DFT results

| formula | space group | case | experiment | functional | remark | result |
|---|---|---|---|---|---|---|
| SiTe (silicon monotelluride) | Cmc2_1, no. 36 | -1% biaxial strain in the (010) plane | - | r2SCAN+D3(BJ) | - | mean atomic volume 28.3 Å³/atom |
| B2PSb | Pmc2_1, no. 26 | - | - | r2SCAN0 | - | theoretical direct gap Eg,dir 1.946 eV |
| Sn4SiGe3 | Cm | -0.5% uniaxial strain along [001] | - | SevenNet-0+D3(BJ) (machine-learned potential) | without LO-TO splitting | highest-frequency Γ mode without LO–TO splitting 321 1/cm |
| InAl4N2As3 | R3m | - | - | HSE06 | - | mean density of states in a window of roughly ±0.2 eV centred on EF 0.038 states/eV per atom |
| Pb4SiGe3 | P3m1 | -1.5% biaxial strain in the (10-10) plane | - | SevenNet-0 (machine-learned potential) | - | lowest ω_opt(Γ) (< 0 if imaginary) 10.60 1/cm |
| Ba2V2Se2OF2 | I4/mmm, no. 139 | +1.5% uniaxial strain along [100] | - | SevenNet-0 (machine-learned potential) | not the ground state; without LO-TO splitting | highest-frequency Γ mode without LO–TO splitting 231 1/cm |
| CoNi2RhAl4 | Pmmm, no. 47 | - | - | r2SCAN | - | ρ(300 K) 10.3 uOhm cm |
| ScBi2SbS6 | P1, no. 1 | +2.4% uniaxial strain along [001], other dimensions held | - | PBEsol | without LO-TO splitting | highest-frequency Γ mode without LO–TO splitting 326 1/cm |
| Ag3SiF7 | Cm | - | - | PBEsol | - | ΔHf -1.93 eV atom⁻¹ |
| Ni3Cu2Ge | Cmmm, no. 65 | - | - | HSEsol | without LO-TO splitting | highest-frequency Γ mode without LO–TO splitting 282 1/cm |
| white tin (elemental tin) | - | -3.6% uniaxial strain along [100] | unstrained Sn (I41/amd): volume 27.06 Å³/atom (298 K, diffraction) | PBEsol | - | mean atomic volume 26.8 Å³/atom |
| Al3BN2As2 | Cm, no. 8 | - | - | PBEsol | - | mean atomic volume 13.9 Å³/atom |
| ZnIn4N4S | R3m, no. 160 | -2% biaxial strain in the (0001) plane | - | r2SCAN | - | energy relative to the unstrained structure 10.73 meV atom⁻¹; mean in-plane normal stress in the tension-positive convention -5.394 GPa |
| NiCuIn4 | P4/mmm, no. 123 | - | - | r2SCAN | - | mean density of states in a window of roughly ±0.2 eV centred on EF 0.341 states/eV per atom |
| zinc blende gallium(III) nitride | - | - | GaN (P63mc): longitudinal speed of sound 7.8 km/s (from the single-crystal elastic constants), transverse speed of sound 4.44 km/s (from the single-crystal elastic constants), Debye temperature 600 K (298 K) | r2SCAN | - | vL (polycrystal) 7.579 km/s; polycrystalline transverse sound velocity 4.336 km/s; θD from elastic constants 636.5 K |
| Re3S4SeTe | Cm, no. 8 | - | - | r2SCAN+D3(BJ) | - | ρ 8.525 g/cc; mean nearest-neighbour distance 2.409 Å; unit-cell parameter a 12.79 Å; lattice constant b 3.203 Å; c-axis length 9.909 Å; β angle of the conventional unit cell 121.0 ° |
| SrSnV2O8 | P-3m1 | -4.5% biaxial strain in the (11-20) plane, other dimensions held | - | r2SCAN+D3(BJ)-ATM | - | mean electronic dielectric constant ε∞ 3.563; long-wavelength index of refraction (isotropic average) 1.888 |
| SiC | P-6m2 | -2% uniaxial strain along [0001] | - | GFN1-xTB (tight binding) | - | energy relative to the unstrained structure 0.395 meV atom⁻¹; stress along the uniaxial loading direction (positive for tension) -0.391 GPa |
| GeSnS2Se2 | Cm, no. 8 | - | - | HISS | - | theoretical energy gap 1.31 eV |
| Ni2As | Fm-3m | - | - | AM05 | - | lowest ω_opt(Γ) (< 0 if imaginary) 206.3 1/cm |
| Cd3Hg2S4Te | Imm2 | -1.5% biaxial strain in the (100) plane | - | evGW0@r2SCAN | - | theoretical energy gap 0.75 eV |
| Ti2SiN | R-3m | - | - | HSE06 | - | ΔHf -1.16 eV atom⁻¹ |
| AlSi | P2_1/m, no. 11 | - | - | r2SCAN+D3(BJ) | - | ΔHf 0.25 eV atom⁻¹ |
| Ta4Nb3 | P6/mmm, no. 191 | -3.6% biaxial strain in the (0001) plane, other dimensions held | - | r2SCAN | - | lowest ω_opt(Γ) (< 0 if imaginary) 94.02 1/cm |
| wurtzite ZnTe | P63mc | -1.2% biaxial strain in the (10-10) plane | - | rev-vdW-DF2 | - | energy relative to the unstrained structure 2.197 meV atom⁻¹; mean in-plane normal stress in the tension-positive convention -1.048 GPa |
| Si3Ge | Fm-3m | - | - | LDA | - | theoretical energy gap 0.00 eV |
| ZrRuRhGa | F-43m, no. 216 | - | - | PET-OMat-S (machine-learned potential) | - | vL (polycrystal) 5.600 km/s; polycrystalline transverse sound velocity 3.036 km/s; θD from elastic constants 403.1 K |
| MgSnNi2 | Fm-3m | - | - | PET-OMat-S (machine-learned potential) | - | ΔHf -0.27 eV atom⁻¹ |
| gamma-magnesium orthogermanate | - | -1% biaxial strain in the (001) plane | - | rigid-ion Morse (force field) | - | energy relative to the unstrained structure 1.732 meV atom⁻¹; mean in-plane normal stress in the tension-positive convention -2.723 GPa |
| Al4Se3S2 | C2/m, no. 12 | - | - | r2SCAN | without LO-TO splitting | highest-frequency Γ mode without LO–TO splitting 365 1/cm |
| Mg2HgZn2Te5 | I-4m2 | at 1.5 GPa | - | MACE-MPA-0 (machine-learned potential) | - | mean atomic volume 31.9 Å³/atom |
| LaPtZnAl2 | I4mm | - | - | r2SCAN-L | - | ΔHf -0.82 eV atom⁻¹ |